First-principles data

Compound  Symmetry  Case  expt.  Method  Computed Eg (direct) [eV]
trigonal InGaSe₂  P-3m1  nanosheet, 1 monolayer  -  HSE06@PBE  2.462
rock-salt CaSe(001) surface  -  d_slab = 8.9 Å  bulk CaSe (Fm-3m): smallest direct gap = 4.9 eV (at an unstated temperature)  RPBE  2.522
hexagonal LiBC(11-20) surface  P6₃/mmc  d_slab = 5.5 Å  -  PBE0@PBE  1.990
h-MgO  P63/mmc  -  MgO (rock-salt, Fm-3m): band gap = 7.8 eV (approximate)  GGA-PBE  3.295
stolzite (PbWO₄)  -  (001) face, d_slab = 8.7 Å  bulk PbWO4 (I41/a): band gap = 4.7 eV (thermoluminescence and photocurrent)  GGA-PBE  3.442
monoclinic Al₂Ga₂P₂AsSb  Cm  -  -  HSE06@PBE  1.243
MgAl2H8  P-3m1  sheet, 2 layers  -  SCAN  5.517
trigonal Al₂GaP₂As(11-20) surface  P3m1  d_slab = 3.9 Å  -  HSE06+D3(BJ)  2.902
NbPO5  P4/nmm  -  -  PBE0@PBE  6.425
monoclinic WMoS₂Se₂  Cm  nanosheet, 1 monolayer  WMoS2Se2 (alloy, P63/mmc): optical gap = 1.74 eV (nanostructure, UV-Vis absorbance)  optB88-vdW  1.642
rhombohedral KAsF₆(11-20) surface  R-3  d_slab = 7.4 Å  -  HSE06@PBE  8.123
orthorhombic Sr₂PdO₃  Immm  -  -  HSE06@PBE  2.299
monoclinic InGa₃As₄(010) surface  Cm  d_slab = 6.2 Å  In0.25Ga0.75As (alloy, F-43m): band gap = 1.18 eV (film, strained on GaAs, optical measurement)  revTPSS  0.959
CuCl  P42/ncm  sheet, 2 layers  bulk CuCl (F-43m): band gap = 3.3 eV (at the zone centre)  HSE  3.868
Mg2SSe  P3m1  -  -  GGA-PBEsol  2.639
orthorhombic Al₅PAs₃Sb  Imm2  -  -  HSE  1.800
monoclinic Ga₃AlAs₂P₂(010) surface  Cm  d_slab = 9.8 Å  -  HSE06@PBE  1.945
Ag2ClBr  R-3m  (11-20) surface, 6.1 Å film  -  HSE06@PBE  2.244
orthorhombic HfSiO₄  Cmmm  -  -  GGA-PBE  1.786
Bi3SbTe6  Pm  sheet, 2 layers  -  HSE  0.833
orthorhombic RbKS₃(100) surface  Cmc2₁  d_slab = 14.7 Å  -  HSE06@PBE  2.413
t-Te  -  -  band gap = 0.33 eV (298 K)  HSE  0.597
Al3P2As  P3m1  (11-20) surface, 3.9 Å film  -  LDA  2.199
scheelite-type HfGeO₄  -  -  -  HSE06@PBE  5.812